formula; symmetry; case; expt.; theory; remark; result
AlCuMn2Ti2; C2/m; -; -; DFT-r2SCAN; -; magnetic moment per atom 0.6 μB/atom
Fe2Cs13O5; P321; -; -; DFT-PBEsol; -; "maximum atomic magnetic moment μ_max 3.10 μ_B; saturation magnetization 0.00 T; modulus of the electron spin polarization P(E_F) 0.0 %; energy advantage of parallel spin alignment over the best alternative arrangement -397 meV per magnetic atom"
B2CS; Pna21; -; -; DFT-r2SCAN; -; magnetic moment per atom 0.0 μB/atom
PBrCl2; Pnma; -; -; PBE+D3; -; formation energy from the elements -0.6 eV atom⁻¹
K2VO2(AsO4); C2; -; -; DFT-r2SCAN; -; magnetic moment per atom 0.0 μB/atom
Pa2O5; P63/mmc; no spin; -; r²SCAN+U; -; calculated energy band gap 3.3 eV
NiLaB; P213; -; -; DFT-PBE; -; "volumetric mass density 7.12 g/cm³; energy relative to the most stable decomposition products 120 meV per atom; E_coh 5.39 eV atom⁻¹; N(E_F) 0.40 per eV per atom"
TlPdF3; Pm-3m; -; -; DFT-HSE06; -; calculated smallest direct band-gap energy E_g,dir 3.60 eV
Al2Cs2S3I2; P-43m; -; -; DFT-PBE; -; formation energy from the elements -1.3 eV atom⁻¹
OsNbHfB; Amm2; -; -; DFT-r2SCAN; -; formation energy from the elements -0.7 eV atom⁻¹
Ni16Y6Si7; Fm-3m; -; -; DFT-r2SCAN; -; magnetic moment per atom 0.0 μB/atom
Mn2LiRbP2; P4mm; -; -; a study of an altermagnet's splitting in HSE06 (with r²SCAN+rVV10's k-mesh correction); from a coarse k-mesh; average altermagnetic spin splitting (HSE06) 0.097 eV
iron(III) niobate; I41md; -; -; r²SCAN+U; -; "max. AM spin splitting 0.61 eV; average altermagnetic spin splitting 0.102 eV; energy of the lowest non-altermagnetic order relative to the lowest altermagnetic order 32.0 meV per magnetic atom"
HgXe; Pm-3m; -; -; r²SCAN+rVV10; -; volume per atom 46 Å^3/atom
NiSrF6; R-3m; -; -; r²SCAN+rVV10; -; "rigidity modulus 34 GPa; Young's modulus 88 GPa"
Rh3LiB; Pm-3m; -; -; DFT-r2SCAN; -; formation energy from the elements -0.1 eV atom⁻¹
NiMg2Sc3Si3; Amm2; -; -; DFT-r2SCAN; -; calculated energy band gap 0.0 eV
CrFeF7; Imma; -; -; r²SCAN+U; -; "max. AM spin splitting 0.12 eV; average altermagnetic spin splitting 0.023 eV; energy of the lowest non-altermagnetic order relative to the lowest altermagnetic order 3.0 meV per magnetic atom"
Re3WHf2; P63/mmc; -; -; DFT-PBE; -; volume per atom 18 Å^3/atom
MoCrSr2O6; Fm-3m; -; -; DFT-r2SCAN; -; "volumetric mass density 5.83 g/cm³; E_coh 5.75 eV atom⁻¹; N(E_F) 0.21 per eV per atom"
β-bismuth monoiodide; C2/m; -; band gap = 0.12 eV (at 316 K, by angle-resolved photoemission, on a single crystal); DFT-HSE06; -; calculated smallest direct band-gap energy E_g,dir 1.19 eV
Ir3Mo2Hf3; P63/mcm; -; -; DFT-PBE; -; magnetic moment per atom 0.0 μB/atom
wurtzite-kesterite ZnAg2SiS4; -; -; -; HSEsol; -; magnetic moment per atom 0.0 μB/atom
RbCs3O2; R3m; -; -; DFT-HSE06; -; formation energy from the elements -0.9 eV atom⁻¹
Li25Na8F33; I4/mmm; -; -; r²SCAN+rVV10; -; "volumetric mass density 2.74 g/cm³; energy relative to the most stable decomposition products 41 meV per atom; E_coh 4.30 eV atom⁻¹"
Be2I3Br; P2221; -; -; DFT-HSE06; -; calculated energy band gap 4.9 eV
cobalt metaborate; C2/c; -; -; r²SCAN+U; -; "volumetric mass density 4.35 g/cm³; energy relative to the most stable decomposition products 42 meV per atom"
NiSiS; Pca21; -; -; r²SCAN+rVV10; -; formation energy from the elements -0.5 eV atom⁻¹
yttrium oxychloride; Pmmn; -; YOCl (P4/nmm): formation enthalpy = -1005 kJ/mol (powder, 298 K, solution calorimetry in 4 N HCl); optB86b-vdW; -; formation energy from the elements -3.3 eV atom⁻¹
ThPbCl8; Cm; -; -; r²SCAN+rVV10; -; formation energy from the elements -1.6 eV atom⁻¹
TiVB2O6; R-3; -; -; DFT-HSE06; -; "calculated smallest direct band-gap energy E_g,dir 1.59 eV; volumetric mass density 3.87 g/cm³"
SbB3O6; C2; -; -; r²SCAN+rVV10; -; volume per atom 11 Å^3/atom